In4NAs2P [R3m] by PET-OMAD-S (machine-learned potential) => shear modulus (VRH average) 26.43 GPa, Hill-averaged Young's modulus 69.90 GPa, elastic tensor component C11 103.4 GPa, elastic tensor component C12 46.35 GPa, elastic tensor component C13 41.13 GPa, elastic tensor component C33 128.6 GPa
RuAsSe [P2_1/c] by DFT (r2SCAN) (remark: without LO-TO splitting) => highest phonon wavenumber at q = 0 (without LO–TO splitting) 305 cm^-1
sodium lanthanum bismuth selenide Na2LaBiSe4 [P2/m] by optB88-vdW => formation energy -1.4 eV atom⁻¹
manganese aluminum gallium silicide Mn6Al2GaSi3 [Immm] by DFT (r2SCAN) => formation energy -0.3 eV atom⁻¹
ZrSn2S3Se3 [P3m1], under uniaxial strain of +1.5% in the [11-20] direction by PET-MAD-S 1.6+D3(BJ) (machine-learned potential) => volume per atom 25 Å³ per atom
Cs2SiAs2 [Ibam] by DFT-PBEsol => ⟨ε_∞⟩ 6.400, n_∞ (orientational average) 2.530
white tin (Sn), ε_biax = +0.8% in the (100) plane by WC+SOC => calculated E_gap 0.0 eV [experiment: unstrained Sn (I41/amd): band gap 0 eV (a metal, no gap)]
Hf3NbC2N2 [P-6m2], using the Hf3ZrC2N2 cell parameters by DFT (r2SCAN) => average DOS within approximately ±0.2 eV of the Fermi level 0.237 states/eV per atom
Cd2CoSn intermetallic [P6_3/mmc] by DFT-PBEsol => lowest zone-center optical phonon frequency (negative if imaginary) 62.86 cm^-1
ordered InP0.2As0.8 [I-4m2], ε_biax = -1.2% in the (001) plane by DFT-PBEsol => volume per atom 27 Å³ per atom
Ti5MoCo4 intermetallic [P4/mmm], ε_biax = -1.5% in the (110) plane by DFT-PBEsol => lowest zone-center optical phonon frequency (negative if imaginary) 56.95 cm^-1
palladium cadmium arsenide Pd5CdAs [P4/mmm] by PET-MAD-S 1.6 (machine-learned potential) => formation energy -0.4 eV atom⁻¹
Cs2Cd2SnTe4 [C2/m] by MACE-MPA-0 (machine-learned potential) => volume per atom 40 Å³ per atom
Nb2Cr3Mo intermetallic [R-3m], ε_biax = +0.5% in the (0001) plane by hybrid DFT (HSE06) => average DOS within approximately ±0.2 eV of the Fermi level 0.589 states/eV per atom, strain energy 0.800 meV/atom, half-trace of the in-plane stress tensor (compression negative) 1.681 GPa
LiZrNO [Pmmn] by SCAN => conduction-band effective mass 0.72 mₑ
Al5P3NSb [R3m] by PET-OMat-S (machine-learned potential) => bulk elastic modulus 76 GPa
scandium hafnium nitride ScHfN [P-6m2] by DFT (LDA) => volume per atom 15 Å³ per atom
ordered In0.5Al0.5N [R-3m], ε_biax = +1.2% in the (0001) plane by DFT (r2SCAN) (remark: without LO-TO splitting) => highest phonon wavenumber at q = 0 (without LO–TO splitting) 620 cm^-1
Ag5Al intermetallic [P4/mmm] by DFT (r2SCAN) => lowest zone-center optical phonon frequency (negative if imaginary) 55.19 cm^-1
D03 Mn3Si by DFT (r2SCAN) => net magnetic moment μ 0.8 Bohr magnetons per atom
lanthanum aluminum fluoride LaAlF6 [Fm-3m] by LAK => formation energy -4.2 eV atom⁻¹
potassium calcium bromide KCaBr3 [Cmcm], ε_biax = -2.25% in the (001) plane by hybrid DFT (HSE06) => calculated direct gap E_g,dir 5.715 eV, strain energy 3.809 meV/atom, half-trace of the in-plane stress tensor (compression negative) -0.850 GPa
1T-SnS2, ε_biax = +1.6% in the (10-10) plane by DFT (LDA) => volume per atom 22 Å³ per atom
NiAs-type TiSe, ε_biax = -2% in the (11-20) plane by DFT (r2SCAN) => average DOS within approximately ±0.2 eV of the Fermi level 0.627 states/eV per atom, strain energy 8.941 meV/atom, half-trace of the in-plane stress tensor (compression negative) -4.325 GPa